{"compound": "LiBe(SO4)F", "space_group": "P-1", "method": "HSE06 hybrid DFT", "volume per atom [Å³ per atom]": 11.2}
{"compound": "potassium tetraselenoantimonate", "space_group": "I-43m", "measured": "K3SbSe4 (R3c): volume 31.74 Å³/atom (diffraction)", "method": "r2SCAN+rVV10", "volume per atom [Å³ per atom]": 31.1}
{"compound": "SrLu2ZrO6", "space_group": "R3", "method": "r2SCAN meta-GGA", "volume per atom [Å³ per atom]": 14.0}
{"compound": "HfWN2", "space_group": "P63/mmc", "method": "r2SCAN meta-GGA", "volume per atom [Å³ per atom]": 10.9}